Computed values

formula & space group & case & functional & remark & result & experiment \\
\hline
trigonal AlKMo2O8 & P-3m1, #164 & - & r²SCAN & - & optical dielectric constant calculated with r2SCAN 2.95 & - \\
Heusler YPd2Pb & Fm-3m & - & r²SCAN & - & rigidity modulus 24 GPa; Young's modulus of elasticity 66 GPa & - \\
orthorhombic NbPSe & Immm, #71 & - & r²SCAN+rVV10 & - & hyperbolic window width ΔE 0.00 eV; C*_ab 4; CIELAB lightness 74; redness (a*) -1; yellowness (b*) -4; lowest principal plasma energy 2.29 eV & - \\
Pb2SnIF5 & Cm & - & r²SCAN+rVV10 & - & formation enthalpy -2.3 eV per atom & - \\
SrTmTl5Pb & Immm & - & r²SCAN & - & atomic volume 28 Å^3/atom & - \\
rhombohedral Li2MnO6W & R-3, #148 & - & r²SCAN & - & magnetization M 0.0 μ_B/atom & - \\
Mn4Se3S & Pmm2 & - & r²SCAN+rVV10 & - & magnetization M 0.0 μ_B/atom & - \\
Mo2CoGa2B2 & Cmmm & - & a learned potential, Reuss's bound at 300 K, on a structure that the potential relaxed and DFT didn't & - & Reuss bulk modulus at 300 K from a machine-learning interatomic potential 200.8 GPa & - \\
orthorhombic DyGaPt & Pnma, #62 & - & a learned potential, quasi-harmonic to first order, on a structure that the potential relaxed and DFT didn't & - & coefficient of linear thermal expansion parallel to c at 300 K (machine learning force field) 9.4 ×10⁻⁶ K⁻¹ & - \\
rhombohedral InLiO2 & R-3m, #166 & - & r²SCAN & - & electron band mass 0.36 m_0 & - \\
tetragonal AlCaInS4 & I-4, #82 & - & r²SCAN, of the electrons alone, at long wavelengths & - & RI 2.213; birefringence Δn 0.107 & - \\
chalcopyrite CuInTe2 & - & - & r²SCAN+rVV10 & - & magnetization M 0.0 μ_B/atom & - \\
AgI2 & P21/c & - & r²SCAN+rVV10 with independent particles and HSE06's gap, where absorption reaches 1 per μm & by direct transitions alone, 0.47 eV above the indirect gap & absorption onset (α = 1 μm⁻¹) 2.04 eV & - \\
rhombohedral BaO8Re2 & R-3, #148 & - & r²SCAN & - & ε_s 4 & - \\
monoclinic Cl4Zr & C2/m, #12 & - & r²SCAN+rVV10 & - & atomic volume 27 Å^3/atom & Cl4Zr (P2/c): volume 27.82 Å³/atom (diffraction) \\
orthorhombic AgCs3Si4 & Pmmn, #59 & temperature: 300 & Boltzmann equation in r²SCAN & - & average lattice thermal conductivity at 300 K from the Boltzmann transport equation with r2SCAN 0.55 W/m·K & - \\
Y2SiO4(CO3) & P-1 & - & r²SCAN & - & formation enthalpy -3.1 eV per atom & - \\
weberite-type Ho3O7Ta & - & - & r²SCAN & - & compression modulus 157 GPa & - \\
triclinic H2ILuO5 & P1, #1 & - & r²SCAN+rVV10 & - & formation enthalpy -1.6 eV per atom & - \\
NaInS2 & I-42d & - & Pollmann-Büttner model on r²SCAN, with the ions' screening & - & E_b (direct exciton, electronic + ionic screening) 0.0946 eV; direct exciton radius including ionic screening 11.3 Å & - \\
cubic CaZrF6 & Fm-3m & - & r²SCAN & - & electronic contribution to the dielectric constant 1.90 & - \\
tetragonal Ba3F4HgTe2 & I-4m2, #119 & - & rev-vdW-DF2 & - & formation enthalpy -2.8 eV per atom & - \\
orthorhombic Be2SiTa2 & Cmcm, #63 & - & r²SCAN+rVV10, from the optical spectrum & - & plasma frequency of the Drude term 3.51 eV & - \\
orthorhombic BiO4Sc & Cmmm, #65 & temperature: 300 & Boltzmann equation in r²SCAN & - & r2SCAN direction-averaged lattice thermal conductivity κ_L at 300 K 22.8 W/m·K; 300 K lattice thermal conductivity (LTC) in the lowest-κ direction from r2SCAN Boltzmann transport calculations 15.41 W/m·K; lattice thermal conductivity anisotropy ratio κ_max/κ_min at 300 K (BTE, r2SCAN) 2.09; mean phonon Γ/ω at 300 K (r2SCAN BTE) 1.3 %; fraction of the phonon thermal conductivity carried by interband tunneling at 300 K (r2SCAN BTE) 1 % & - \\
orthorhombic CdClF & Pnma, #62 & - & r²SCAN+D4 & - & atomic volume 19 Å^3/atom & - \\
NbOCl2 & C2 & - & rev-vdW-DF2 & - & formation enthalpy -2.0 eV per atom & formation enthalpy -774 kJ/mol (298 K) \\
tetragonal BeCSc & P4/nmm, #129 & - & r²SCAN & - & atomic volume 11 Å^3/atom & - \\
AgAl5S8 & F-43m & - & r²SCAN & - & density ρ 3.20 g/cm3; E_hull (compound itself excluded from the hull) 27 meV atom⁻¹; cohesive energy of the solid 4.30 eV per atom & Ag0.5Al2.5S4 (alloy, spinel, Fd-3m): density 3.26 g/cm³ (X-ray density) \\
sulvanite-type Cu3S4Ta & - & - & HSE06 & - & calculated energy band gap 2.9 eV & band gap 2.75 eV (powder, optical measurement) \\
RaZrO3 & Pm-3m & - & r²SCAN with spin-orbit coupling & - & split-off energy Δ_0 at the VBM in r²SCAN 0.017 eV; r2SCAN spin splitting at the valence band maximum 0.000 meV; r2SCAN Rashba coefficient α_R at the valence band maximum 0.00 eV Å; conduction-band Δ_SO (r2SCAN+SOC) 0.098 eV; CB-edge spin splitting Δ_c from r2SCAN 0.000 meV & - \\
cubic Cd2LiMg & Fm-3m, #225 & - & r²SCAN & - & density ρ 5.42 g/cm3; E_hull (compound itself excluded from the hull) 6 meV atom⁻¹; cohesive energy of the solid 1.54 eV per atom; density of states at the Fermi level 0.28 per eV per atom & - \\
trigonal Ca2Cd2N & P-3m1, #164 & element: Cd & PBEsol, harmonic & - & minimum PBEsol ω_opt at Γ (< 0 if imaginary) 45 1/cm; highest zone-centre vibrational frequency in PBEsol neglecting LO–TO splitting 442 1/cm; PBEsol frequency of the softest cell-doubling mode (negative values denote imaginary modes) -4 1/cm; largest imaginary phonon frequency from PBEsol (shown as negative, 0 if none) -23 1/cm; highest phonon frequency calculated with PBEsol 490 1/cm & - \\